How well do first-principles methods describe Na3Fe2SbO6 (C2/m)?

Volume
- calculated, PBE+U: 11.88 Å³/atom
- calculated, DFT-PBE: 11.68 Å³/atom
- calculated, r2SCAN+U: 11.39 Å³/atom
- measured: 11.28 Å³/atom (298 K, diffraction)